Within r²SCAN+D3(BJ), NbSn2S6 (space group C2/m, no. 12) is found to have an average volume per atom of 22.3 Å^3/atom.
Within SevenNet-l3i5 (machine-learned potential), AlNbO4 (space group P21212, no. 18) ((100) plane strained biaxially by -1%) is found to have an average volume per atom of 10.5 Å^3/atom.
Within PBEsol, ScNiGa (space group P-62m) (+3% uniaxial strain along [1-100]) is found to have an average volume per atom of 15.2 Å^3/atom.
AgSn (space group Cmcm) was studied in MACE-MPA-0 (machine-learned potential), where its average volume per atom equals 22.7 Å^3/atom.
TiAlN2 (space group Pmma, no. 51) was studied in MACE-MPA-0 (machine-learned potential), where its average volume per atom equals 10.6 Å^3/atom.
Within rVV10, C14H8S2 (space group P21/c) is found to have an average volume per atom of 10.8 Å^3/atom. When C14H8S2 (P21/c) is measured, the volume is 11.02 Å³/atom (123 K, diffraction).
Ga4AlBAs6 (space group P3m1, no. 156) was studied in GFN1-xTB (tight binding), where its average volume per atom equals 21.8 Å^3/atom.
Within PBEsol, Hf2Ti2Ge3 (space group C2/m, no. 12) is found to have an average volume per atom of 17.4 Å^3/atom.
Within LDA, CaK2Se2 (space group P-3m1) (+0.8% biaxial strain in the (10-10) plane) is found to have an average volume per atom of 29.3 Å^3/atom.
InGa6As6Sb (space group R3m, no. 160) (at 8 GPa) was studied in LDA, where its average volume per atom equals 21.4 Å^3/atom.
PbGeAs2 (space group P-4m2, no. 115) was studied in PET-OMat-S (machine-learned potential), where its average volume per atom equals 30.0 Å^3/atom.
Within PET-OMat-S (machine-learned potential), bromellite (BeO) is found to have an average volume per atom of 7.1 Å^3/atom. In experiments on it, the volume is 6.90 Å³/atom (diffraction).